Task: estimate the HSE06 result for BiScTeO6 in P-31c.
Answer: computed band gap 3.47 eV

Task: estimate the HSE06 result for Ba8Hf3Ta4O24 in P-3m1.
Answer: computed band gap 4.86 eV

Task: estimate the HSE06 result for SrSmGaO4 in Pna2_1 (remark: 4f levels left out).
Answer: computed band gap 5.41 eV

Q: What does HSE06 give for Th3ON2Te2 in P-4m2?
A: The computed band gap is 1.11 eV.

Task: estimate the HSE06 result for GaI3 in Cmc2_1.
Answer: computed band gap 3.22 eV

Q: What does r2SCAN give for Cu3Ti4TaO12 in P6_3/mcm?
A: The computed band gap is 1.42 eV.

Task: estimate the HSE06 result for Ca2TiSnO6 in P2_1/c.
Answer: computed band gap 4.85 eV

Q: What does HSE06 give for CrRu11AlGe11 in P3?
A: The computed band gap is 0.35 eV.

Task: estimate the HSE06 result for HgPdO2 in P2_1/c.
Answer: computed band gap 2.41 eV

Q: What does HSE06 give for K2CN2 in C2/m?
A: The computed band gap is 4.74 eV.

Task: estimate the r2SCAN result for Y3Ru4Si4 in I4/mmm.
Answer: computed band gap 0.00 eV

Q: What does r2SCAN give for MgSc2Se4 in Imma?
A: The computed band gap is 1.03 eV.
In the lab, MgSc2Se4 (Fd-3m) shows an optical gap of 2.3 eV (a weak edge, below a stronger one near 2.8 eV, at 295 K, from a Tauc plot of absorption, on a powder).

Q: What does HSE06 give for Ag2BiBrClF3 in P-1?
A: The computed band gap is 3.10 eV.

Q: What does HSE06 give for BaSi5PN9 in Cm?
A: The computed band gap is 5.25 eV.

Task: estimate the HSEsol result for Ca3Hf2O7 in Cmc2_1.
Answer: computed band gap 6.12 eV

Task: estimate the r2SCANh result for Cd31Be7Ga2S40 in P1.
Answer: computed band gap 0.87 eV

Q: What does HSE06 give for KNaGa2O4 in C222_1?
A: The computed band gap is 4.56 eV.

Q: What does HSE06 give for LiScZrSn2Ta2O13 in P2_1?
A: The computed band gap is 5.31 eV.

Q: What does HSEsol give for Ba24Sb7H(BO3)8 in Cm?
A: The computed band gap is 0.84 eV.

Q: What does r2SCAN give for GdBiO3 in R-3?
A: The computed band gap is 3.13 eV.
As measured, GdBiO3 (fluorite-type cubic, Fm-3m) has a band gap of 2.25 eV (powder, UV-Vis diffuse reflectance).

Q: What does HSE06 give for Hf4ON in P2_1/c?
A: The computed band gap is 0.00 eV.

Task: estimate the HSE06 result for Bi3SCl7 in P3m1.
Answer: computed band gap 3.32 eV

Q: What does r2SCAN give for Gd3Bi2O8 in Cm?
A: The computed band gap is 0.09 eV.

Task: estimate the HSE06 result for KCaSF in Pnma.
Answer: computed band gap 4.06 eV

Q: What does HSE06 give for Ba8Ru7O24 in P3m1?
A: The computed band gap is 0.56 eV.

Task: estimate the HSE06 result for γ-Bi2WO6.
Answer: computed band gap 3.37 eV

Q: What does r2SCAN give for LiSm2CuO2Se2 in P-4m2 (remark: 4f levels left out)?
A: The computed band gap is 2.34 eV.

Q: What does HSE06 give for Ba2HfS5 in P2?
A: The computed band gap is 1.09 eV.

Q: What does HSE06 give for Ga8O11F2 in C2/m?
A: The computed band gap is 4.32 eV.

Q: What does HSE06 give for TlRhS2 in R-3m?
A: The computed band gap is 0.15 eV.

Task: estimate the HSE06 result for Ta2O5 in C2/m.
Answer: computed band gap 3.82 eV
In the lab, Ta2O5 (phase not stated) shows a band gap of 4.2 eV (300 K).

Task: estimate the HSE06 result for Tl3In(SO4)4F4 in P-1.
Answer: computed band gap 3.90 eV